Simulation summary

Mg₇CoV₈O₁₆ (P-1) by hybrid DFT (HSE06) -> atomic volume 9.6 Å³/atom
Ba2AlGe2 (Ibam) by DFT (r2SCAN) -> atomic volume 32.2 Å³/atom
ordered Ta₀.₅Nb₀.₅O₂ (I4₁/a) by DFT (r2SCAN) -> atomic volume 11.7 Å³/atom
rhombohedral Bi2Te3 (R-3m) by r2SCAN+D4 -> atomic volume 35.4 Å³/atom; vs experimental value: volume = 33.95 Å³/atom (diffraction)
TiTaSi (I4/mmm) by DFT (r2SCAN) -> atomic volume 15.6 Å³/atom
Ge₃₂OSe₃₁ (Pm-3m) by DFT (r2SCAN) -> atomic volume 21.9 Å³/atom
Rb3AuPb4 (Pmmn) by DFT (r2SCAN) -> atomic volume 41.5 Å³/atom
Na₄La₃Sn₄ (Immm), non-spin-polarized by DFT (r2SCAN) -> atomic volume 29.3 Å³/atom
CsYGeS₄ (P2₁) by DFT (r2SCAN) -> atomic volume 28.0 Å³/atom
B2 NiGa (Pm-3m) by DFT (PBEsol) -> atomic volume 11.9 Å³/atom; vs experimental value: volume = 12.09 Å³/atom (diffraction)
ZrTe₅ (Cmcm) by DFT (r2SCAN) -> atomic volume 35.8 Å³/atom
TaVO₅ (C2/c) by r2SCAN+U -> atomic volume 14.3 Å³/atom; vs experimental value: TaVO5 (Pnma): volume = 16.19 Å³/atom (diffraction)
Zn₂TiON₂ (Cmc2₁) by HSE06+D3 -> atomic volume 11.8 Å³/atom
K₂FeF₆ (I4/mmm) by r2SCAN+U -> atomic volume 15.0 Å³/atom
La₂WN₃ (C2/m) by DFT (r2SCAN) -> atomic volume 15.6 Å³/atom
ZrSnNb₂(PO₄)₆ (R3) by r2SCANh -> atomic volume 14.5 Å³/atom
CuMg₂IrO₆ (P2₁/c) by DFT (r2SCAN) -> atomic volume 10.3 Å³/atom
Al2Si2O7 (C2/c) by DFT (r2SCAN) -> atomic volume 10.5 Å³/atom
ScSnTe₃ (P2₁/m) by DFT (r2SCAN) -> atomic volume 32.9 Å³/atom
La9Ni5O19 (P4/mmm) by DFT (r2SCAN) -> atomic volume 13.0 Å³/atom
Ba₇GeTa₁₆O₄₈ (P31m) by DFT (PBEsol) -> atomic volume 15.4 Å³/atom
NiTeO3 (Pnma) by hybrid DFT (HSE06) -> atomic volume 11.7 Å³/atom
EuZnGe (P6₃/mmc) by r2SCAN+rVV10 -> atomic volume 22.3 Å³/atom
TaS₃ (C2/m) by r2SCAN+rVV10 -> atomic volume 19.6 Å³/atom; vs experimental value: volume = 19.46 Å³/atom (293 K, diffraction)
Fe₃Ni (Cmmm) by DFT (r2SCAN) -> atomic volume 11.5 Å³/atom
Ge₄As₂Te₇ (R-3m) by r2SCAN+D4 -> atomic volume 27.2 Å³/atom
Nb₄₈Si₁₆C (P2), non-spin-polarized by DFT (r2SCAN) -> atomic volume 16.9 Å³/atom
In₂GeSe (I-42d) by DFT (r2SCAN) -> atomic volume 29.6 Å³/atom
CoAl₂Si₂ (C2/m) by DFT (r2SCAN) -> atomic volume 13.9 Å³/atom
Lu₂Ge₂O₇ (C2/m) by DFT (r2SCAN) -> atomic volume 13.7 Å³/atom; vs experimental value: Lu2Ge2O7 (P41212): volume = 12.43 Å³/atom (diffraction)
PtBe₇Sn₈As₁₆ (I-4) by DFT (r2SCAN) -> atomic volume 22.6 Å³/atom
Ta₂Ni₇ (C2/m) by DFT (r2SCAN) -> atomic volume 11.8 Å³/atom